Calculated properties

rev-vdW-DF2 run on Pb8SSe4Te3 in Pm finished: me* = 0.13 m0
EAM (force field) run on Ti (titanium) in Fm-3m finished: K0 = 98 GPa [measured: Ti (P63/mmc): bulk modulus 110 GPa (polycrystal, 99.0% Ti, annealed bar)]
WC run on PdNi in R-3m, -2% (0001) biaxial strain finished: magnetic moment per atom = 0.5 μ_B/atom
GGA-PBE run on perovskite gadolinium scandate finished: unit-cell parameter a = 5.783 Å, length of lattice vector b = 8.025 Å, lattice parameter c = 5.517 Å, density ρ = 6.491 g/cc, mean distance to the closest neighbouring atom = 2.143 Å, smallest first-neighbour distance of scandium = 2.101 Å [measured: a = 5.745, b = 7.931, c = 5.481 Å (orthorhombic perovskite, Pnma setting, powder X-ray diffraction, on the paper's own axes), density 6.638 g/cm³ (perovskite, from unit-cell volume)]
GGA-PBEsol run on InAg7O4 in C2/m, +2.25% biaxial strain in the (001) plane, other dimensions held (remark: doubtful: the average over energy may be far from the value at the Fermi level itself, and can even change the other way) finished: DOS near EF (about ±0.4 eV) = 0.076 states/eV per atom
SevenNet-l3i5 (machine-learned potential) run on CoAl7 in Pmmm, under biaxial strain of +1.5% in the (001) plane, other dimensions fixed (remark: doubtful: it relaxed to a cell whose proportions differ from the given one's by over 8%) finished: energy relative to the unstrained structure = 4.859 meV atom⁻¹, mean in-plane stress (negative in compression) = 3.293 GPa
r²SCAN run on BaSr2Zr3O9 in P4/mmm finished: formation enthalpy = -3.6 eV atom⁻¹
PBE0@PBE run on InAlS3 in R3c, -2% biaxial strain in the (0001) plane finished: calculated minimum vertical band gap = 3.592 eV
revPBE run on rocksalt vanadium carbide in Fm-3m finished: C44 = 187.2 GPa, Voigt-Reuss-Hill Poisson ratio ν_VRH = 0.216, longitudinal sound speed in the polycrystalline material = 10.01 km s⁻¹, transverse elastic wave velocity in the polycrystal = 6.022 km s⁻¹, elastic-constant Debye temperature TD = 949.1 K [measured: Poisson's ratio 0.22 (cubic)]
GGA-PBE run on InAl2Sb3 in Imm2 finished: calculated minimum vertical band gap = 0.582 eV
GLLB-SC run on SnMgO2, two-dimensional crystal finished: hole conductivity effective mass (directional harmonic mean) = 1.371 m0
GGA-PBE run on GaBAsSb in R3m finished: formation enthalpy = 0.1 eV atom⁻¹
GW (G0W0@PBE) run on CdI2-type silicon disulfide finished: calculated bandgap energy = 2.3 eV
SevenNet-l3i5 (machine-learned potential) run on Cd4SSeTe2 in P3m1, P3m1 atomic arrangement with 30% mixed pairs finished: elastic-constant Debye temperature TD = 161.0 K
HSE06 run on HgSiO3 in C2/m, under an applied pressure of 6 GPa finished: calculated minimum vertical band gap = 1.987 eV
GGA-PBEsol run on MoS2, sheet finished: lowest zone-center optical phonon frequency (negative if imaginary) = 285.8 cm^-1
GGA-PBE run on InGaO3 in Cm, uniaxial strain ε = +2% along [010] (remark: doubtful: it includes the strain energy of another functional's geometry) finished: energy relative to the unstrained structure = -2.878 meV atom⁻¹
PET-OMat-S (machine-learned potential) run on Re3FeSi4 in R3 finished: K0 = 226 GPa
SevenNet-l3i5 (machine-learned potential) run on Pb2HfTiO6 in I4/m finished: formation enthalpy = -2.4 eV atom⁻¹
HSEsol run on HfPbSe2Te2, two-dimensional crystal finished: calculated bandgap energy = 0.0 eV
GGA-PBEsol run on Ag2Cu2PI in P4mm (remark: doubtful: it includes the strain energy of another functional's geometry) finished: formation enthalpy = 0.0 eV atom⁻¹
GGA-PBE run on delafossite cuprous aluminate in R-3m (remark: doubtful) finished: hole conductivity effective mass (directional harmonic mean) = 2.331 m0 [measured: hole mass 0.9 m_e (delafossite 3R, single crystal, in the basal plane, 300 K, ARPES)]
WC run on MnFe2Ga in I4/mmm, +2.25% (001) biaxial strain finished: magnetic moment per atom = 0.0 μ_B/atom
GGA-PBE run on Sr2CuO3 in Immm finished: density ρ = 5.307 g/cc, mean distance to the closest neighbouring atom = 2.156 Å, unit-cell parameter a = 3.552 Å, length of lattice vector b = 3.976 Å, lattice parameter c = 12.71 Å, average nearest-neighbor distance at the 4-coordinate Cu site = 1.978 Å [measured: a = 3.496 Å (X-ray powder diffraction, on the paper's own axes)]
r²SCAN run on Sr3AlAs3 in Cmce, uniaxial strain ε = -4.5% along [100] finished: me* = 0.48 m0
GGA-PBE run on CoFe2 in Fmmm, -1% (001) biaxial strain finished: calculated bandgap energy = 0.0 eV
GGA-PBE run on Tl2WCl6 in Fm-3m finished: K0 = 13 GPa
HSE06 run on Ga2TeSe in P-6m2, +2% uniaxial strain along [11-20] finished: calculated minimum vertical band gap = 0.717 eV [measured: GaTe0.5Se0.5 (alloy, monoclinic, C2/m): band gap 1.8 eV (nanostructure, photoluminescence)]
PBE+D3(BJ) run on AlCl3 (aluminium chloride) in C2/m, under an applied pressure of 4 GPa (remark: without LO-TO splitting) finished: highest-frequency Γ mode without LO–TO splitting = 456 cm^-1
r2SCAN+D3(BJ) run on NaO in Immm, -1.2% biaxial strain in the (010) plane finished: mean atomic volume = 13 Å3/atom [measured: unstrained NaO (P-62m): volume 12.48 Å³/atom (diffraction)]
r2SCAN+D4 run on Mg3Zn2CdTe6 in P31m finished: mean atomic volume = 32 Å3/atom
r²SCAN run on Y3TiO6 in P-62m, -1% (0001) biaxial strain finished: mean atomic volume = 17 Å3/atom